r²SCAN+rVV10 predicts that Tl3WO3F3 in Cm has a ΔEf of -2.10 eV per atom.
DFT (r2SCAN) predicts that RbK2AlF6 in Fm-3m has a centre of gravity of the occupied Rb p-orbital PDOS of -6.65 eV and a F p-band minimum minus Rb p-band maximum of 2.10 eV.
Measurements on LuO4S5U4 (I4/mmm) find a volume of 17.65 Å³/atom (diffraction). DFT (r2SCAN) predicts that LuO4S5U4 in I4/mmm, No. 139 has a volume per atom of 18.0 Å^3/atom.
DFT (r2SCAN) gives BrGdI5La in P1, No. 1 (remark: the magnetic order is undecided) a maximum atomic magnetic moment μ_max of 6.98 μB, a saturation magnetisation μ_0M_s of 0.21 T and a FM stabilisation energy against the most favourable competing order of 0.0 meV per magnetic atom.
DD-r²SCANH with spin-orbit coupling gives BaMgSnS4 (barium magnesium tin sulfide) in Ama2, No. 40 a calculated band gap of 4.47 eV.
DFT (r2SCAN) gives Ca2YTaO6 (calcium yttrium tantalum oxide) in R3, No. 146 a shear elastic modulus of 62 GPa and a Young's modulus of elasticity of 160 GPa.
DFT (r2SCAN) gives NiPtSi (nickel platinum silicide) in P4/nmm, No. 129 a ΔEf of -0.66 eV per atom.
DFT (r2SCAN) predicts that NaTl2 intermetallic in P6/mmm, No. 191 has a net magnetization of 0.00 μB per atom.